CuAgGa4As2Te4 [C222] was studied in hybrid DFT (HSE06), where its a equals 5.924 angstrom, its lattice constant b equals 18.43 angstrom, its unit-cell edge length c equals 5.923 angstrom, its density ρ equals 5.705 g/cm^3, its ⟨d$_{NN}$⟩ equals 2.556 angstrom and its shortest Ga–X distance (X in the first shell) equals 2.494 angstrom.

Measurements on unstrained MgSiO3 (phase not stated) find a refractive index of 1.65 (at 589 nm). akimotoite (MgSiO$_3$) [#148] (biaxially strained by -1.5% in the (11-20) plane) was studied in DFT (r2SCAN), where its threshold energy for strong absorption (10 per micrometer) equals 8.183 eV, its reflectance (589 nm) equals 6.844 %, its real part of the complex refractive index at 589 nm equals 1.709, its extinction coefficient κ (λ = 589 nm) equals 0.000, its real part of the complex refractive index at 193 nm equals 1.864 and its extinction coefficient κ (λ = 193 nm) equals 0.000.

When unstrained Fe3Al (D03, Fm-3m) is measured, the ordered moment is 1.46 μB (for Fe, 298 K, A site, neutron diffraction). Within DFT (r2SCAN), D03 Fe$_3$Al (biaxially strained by -2% in the (111) plane) is found to have a density of states within about 0.2 eV of the Fermi energy of 0.887 states/eV per atom, an average band velocity magnitude at E$_F$ of 3.099 10⁵ m/s, an electron spin polarization in an energy window around E$_F$ of -61.64 % and a largest on-site spin moment of 2.611 μB.

C$_8$H$_5$ClN$_4$ [#2] (biaxially strained by +1% in the (001) plane) was studied in r2SCAN+D3(BJ) (remark: doubtful), where its CBM effective mass equals 3.60 m_0.

In the lab, unstrained Fe2O3 (α, corundum, R-3c) shows an ordered moment of 5 μB (for Fe, approximate, neutron diffraction). Within DFT (PBEsol), hematite (Fe$_2$O$_3$) (+2.25% shear deformation between [11-20] and [0001]) is found to have a density of states within about 0.2 eV of the Fermi energy of 0.760 states/eV per atom, an electron spin polarization in an energy window around E$_F$ of -97.39 % and a largest on-site spin moment of 0.938 μB.

Pb$_3$CdS$_4$ [#38] was studied in DFT (LDA) (remark: doubtful: it includes the strain energy of another functional's geometry), where its enthalpy of formation equals -0.52 eV/atom.

Ag$_3$TlZrS$_4$ [#215] (biaxially strained by +1% in the (001) plane) was studied in LAK, where its harmonic average of the effective mass of holes over crystal directions equals 0.871 m_0.

InAl5PAs5 [P3m1] was studied in DFT (PBEsol), where its harmonic average of the effective mass of holes over crystal directions equals 0.266 m_0.

Experiment gives Si (Fd-3m) a volume of 20.02 Å³/atom (diffraction). Si [#221] was studied in PET-MAD-S 1.6 (machine-learned potential), where its volume per atom equals 15.7 A^3/atom.

Pd$_5$NiGe$_4$ [#6] (ε_[100] = +1.5%, uniaxial) was studied in hybrid DFT (HSE06), where its volume per atom equals 15.4 A^3/atom.

Within DFT (r2SCAN), PtMo$_2$Si$_2$ [#12] is found to have a volume per atom of 14.6 A^3/atom.

Ta$_3$WAs$_4$ [#8] was studied in TM (remark: doubtful: it includes the strain energy of another functional's geometry), where its enthalpy of formation equals -0.44 eV/atom.

Within DFT (r2SCAN), Sn$_5$Se$_3$Te$_2$ [#166] is found to have a calculated energy gap of 0.00 eV.

Within DFT (r2SCAN), K$_2$TaBr$_6$ [#225] (ε_[110] = +1.2%, uniaxial) is found to have a density ρ of 4.239 g/cm^3, a ⟨d$_{NN}$⟩ of 2.813 angstrom, a shortest K–X distance (X in the first shell) of 3.699 angstrom, a maximum first-shell bond length around potassium of 3.750 angstrom and a mean transverse strain ε$_{trans}$ of -0.338 %.

MgHg$_3$Se$_4$ [#160] was studied in PET-OMAD-S (machine-learned potential), where its Hill-averaged shear modulus G$_H$ equals 13.02 GPa, its polycrystalline Young's modulus (Hill) equals 35.84 GPa, its C$_{11}$ equals 71.92 GPa, its C$_{12}$ equals 40.55 GPa, its C$_{13}$ equals 34.41 GPa and its C$_{33}$ equals 73.33 GPa.

ZnLuAlSe$_4$ [#82] was studied in AM05 (remark: without LO-TO splitting), where its highest optical phonon frequency at Γ equals 370 cm-1.

In the lab, HfC (Fm-3m) shows a bulk modulus of 242 GPa (B1 NaCl, 298 K). rock salt HfC [#225] was studied in DFT (LDA), where its compression modulus equals 268 GPa.

Fe$_3$Cu [#123] (keeping the Fe$_3$Ir lattice) was studied in BEEF-vdW, where its density of states within about 0.2 eV of the Fermi energy equals 0.833 states/eV per atom, its average band velocity magnitude at E$_F$ equals 2.583 10⁵ m/s, its electron spin polarization in an energy window around E$_F$ equals -59.08 % and its largest on-site spin moment equals 2.690 μB.

C$_{14}$H$_{12}$O$_8$S$_4$ [#2] (ε_[100] = +3.6%, uniaxial) was studied in M06-2X, where its calculated energy gap equals 4.10 eV.

Within MACE-MPA-0 (machine-learned potential), AgCu$_2$Bi$_4$ [#166] (at a pressure of 6 GPa) is found to have a volume per atom of 22.9 A^3/atom.

In$_5$AlP$_2$As$_4$ [#99] (ε_[110] = +1%, uniaxial) was studied in hybrid DFT (HSE06), where its calculated energy gap equals 0.00 eV.

Within GAM, Mn$_3$Co$_4$Al [#65] (+2.25% biaxial strain parallel to (001), zero out-of-plane strain) is found to have a density of states within about 0.2 eV of the Fermi energy of 1.181 states/eV per atom, an electron spin polarization in an energy window around E$_F$ of -33.00 % and a largest on-site spin moment of 3.189 μB.

TaNb$_3$As$_4$Se$_4$ [#5] (at a pressure of 5 GPa) was studied in DFT (PBEsol), where its density of states within about 0.4 eV of the Fermi energy equals 0.629 states/eV per atom.

W$_2$Si$_3$C$_5$ [#44] (ε_[010] = -1.5%, uniaxial) was studied in DFT (PBEsol), where its calculated energy gap equals 0.00 eV.

SnSi$_6$C$_7$ [#44] was studied in DFT (r2SCAN), where its harmonic average of the effective mass of holes over crystal directions equals 0.616 m_0.

Within MACE-MPA-0 (machine-learned potential), wurtzite-stannite Cu$_2$FeSiSe$_4$ (remark: not the ground state) is found to have a softest optical mode frequency at q = 0 (negative if unstable) of 44.52 cm-1.

Measurements on unstrained ZnS (16-layer polytype, P63mc) find a volume of 19.78 Å³/atom (diffraction). Within DFT (PBEsol), ZnS [P63mc] (+1% biaxial strain in the (0001) plane) is found to have a volume per atom of 19.5 A^3/atom.

Cu$_3$AsSeS$_3$ [#40] was studied in DFT (r2SCAN), where its enthalpy of formation equals -0.27 eV/atom.

Within DFT (r2SCAN), Ti$_3$VMo$_4$Pd$_4$ [#25] is found to have a density ρ of 9.112 g/cm^3 and a ⟨d$_{NN}$⟩ of 2.623 angstrom.

Within hybrid DFT (HSE06), BaAg$_2$AlSe$_4$ [#121] is found to have a softest optical mode frequency at q = 0 (negative if unstable) of 17.88 cm-1.

Within TASK, AsF$_3$ [#40] is found to have a median of the optical transition energies of 11.64 eV.

Within WC, CuNCO [#8] is found to have a calculated smallest valence-to-conduction band gap at the same k-point of 2.626 eV.